When theta-Al₂O₃ (C2/m) ((001)-plane biaxial strain: +2%, cell clamped out of plane) is calculated with HLE17, the calculated band gap is 5.29 eV. In experiments on unstrained Al2O3 (θ, C2/m), the band gap is 7.4 eV. When the Ca-Ag-Ga compound CaAg₅Ga (I4̄m2) is calculated with LDA (VWN), the calculated band gap is 0.00 eV. We ran hybrid DFT (HSE06) on β-Sn (I4₁/amd) (+1.5% uniaxial deformation along [100], cell otherwise fixed) and found that its calculated band gap is 0.00 eV. When unstrained Sn (I41/amd) is measured, the band gap is 0 eV (a metal, no gap). We ran DD-r²SCANH on bismuth aluminum oxide (BiAlO₃) (R3̄) and found that its calculated band gap is 4.98 eV. We ran hybrid DFT (HSE06) on Ga₃P₂Sb (Cm) and found that its calculated band gap is 0.63 eV. When Ga3P2Sb (alloy, F-43m) is measured, the band gap is 1.7 eV (film, spectroscopic ellipsometry). When Al5P3As2 (C2) (on the lattice of Ga5P3As2) is calculated with hybrid DFT (HSE06), the calculated band gap is 2.17 eV. We ran hybrid DFT (HSE06) on Ga₄In₂Sb₅P (Cm) and found that its calculated band gap is 0.24 eV. We ran DFT (PBEsol) on Ba2CaSbBr2Cl (P4/mmm) and found that its calculated band gap is 0.82 eV. When LiNbO2 (P63/mmc) (+2.4% biaxial strain in the (11-20) plane) is calculated with hybrid DFT (HSE06), the calculated band gap is 2.18 eV. We ran mTASK on SnZrSSe₃ (P3m1) (P = 2 GPa) and found that its calculated band gap is 1.22 eV. We ran DFT (PBEsol) on CdMg₃S₃Se (Cm) and found that its calculated band gap is 2.27 eV. We ran HSEsol on infinite-layer SrCuO2 (P4/mmm) (+2.25% uniaxial strain along [100]) and found that its calculated band gap is 0.00 eV. In experiments on unstrained SrCuO2 (Cmcm), the band gap is 1.42 eV (single crystal, 300 K, polarized absorption).